First-principles data

According to MS2, monoclinic Cs2SnP2Se6 [P2_1/c] has an enthalpy of formation of -0.7 eV per atom.

At the rev-vdW-DF2 level, CrF2 [P21/c] shows an enthalpy of formation of -2.3 eV per atom. Experimentally, it has a formation enthalpy of -778 kJ/mol (298 K).

According to PBE, ilmenite NaBiO3 has an enthalpy of formation of -1.1 eV per atom.

At the LAK level, triclinic AgBiP2S6 [P-1] shows an enthalpy of formation of -0.4 eV per atom.

According to LDA, B1 ThC has an enthalpy of formation of -0.2 eV per atom. When it is measured, the formation enthalpy is -125.5 kJ/mol (cubic, 298 K).

At the r2SCAN+D4 level, wolframite InTaO4 [P2/c] shows an enthalpy of formation of -2.7 eV per atom.

According to rVV10, 1T-VCl2 has an enthalpy of formation of -1.4 eV per atom. As measured, VCl2 (P-3m1) has a formation enthalpy of -452 kJ/mol (298 K).

According to BEEF-vdW, monoclinic CaSnSiO5 [C2/c] has an enthalpy of formation of -2.5 eV per atom.

According to revTPSS, cubic ZrO2 [Fm-3m] has an enthalpy of formation of -3.4 eV per atom. Experiment gives ZrO2 (baddeleyite, P21/c) a formation enthalpy of -258.2 kcal/mol.

At the HSE06+D3 level, SbTeI [C2/m] shows an enthalpy of formation of -0.2 eV per atom. Measurements on it find a formation enthalpy of -0.193 eV per atom (at 298 K, by electromotive force measurements).

According to RPBE, Cs3Cu2I5 [Pnma] (remark: it relaxed far from the starting structure) has an enthalpy of formation of -1.0 eV per atom.

At the BEEF-vdW, with its ensemble's spread level, α-ZrSi [Pnma] shows an enthalpy of formation of -0.9 eV per atom. Experimentally, it has a formation enthalpy of -37 kcal/mol, or -0.802 eV/atom (FeB type, 298 K).

According to PBE0, Li2WO3(TeO3) [P21/c] has an enthalpy of formation of -1.9 eV per atom.

At the PBE level, monoclinic KEuPSe4 [P2_1/m] shows an enthalpy of formation of -1.0 eV per atom.

According to revPBE+D3, CuAl2-type FeGe2 has an enthalpy of formation of -0.2 eV per atom.

At the RPBE level, C15 LaPt2 shows an enthalpy of formation of -1.1 eV per atom.

At the BLYP level, hexagonal Ti2Ga [P6_3/mmc] shows an enthalpy of formation of -0.3 eV per atom. In the lab, it shows a formation enthalpy of -117 kJ/mol (give or take 0.015, by high-temperature direct synthesis calorimetry).

At the MACE-MPA-0 (a learned potential that was trained on PBE), at its own relaxed structure and not DFT's level, L12 ScPt3 [Pm-3m] shows an enthalpy of formation of -1.1 eV per atom. Experiment gives it a formation enthalpy of -380 kJ/mol.

According to HSE06, corrected for spin-orbit coupling, Ag2VI3O11 [Pbca] has an enthalpy of formation of -0.6 eV per atom.

At the HSEsol level, tetragonal La4InSbS9 [P4_12_12] shows an enthalpy of formation of -1.8 eV per atom.

At the HSEsol level, c-Zr3N4 [I-43d] shows an enthalpy of formation of -1.8 eV per atom.

At the OFR2 level, cubic RuSe2 shows an enthalpy of formation of -0.5 eV per atom. Experimentally, it has a formation enthalpy of -38.6 kcal/mol (298 K).

At the PBEsol level, Mn15Si26 [I-42d] shows an enthalpy of formation of -0.5 eV per atom.

At the PBE+D3 level, rutile MnF2 [P42/mnm] (remark: D3 may have made this false) shows an enthalpy of formation of -2.4 eV per atom. Measurements on it find a formation enthalpy of -189 kcal/mol (298 K).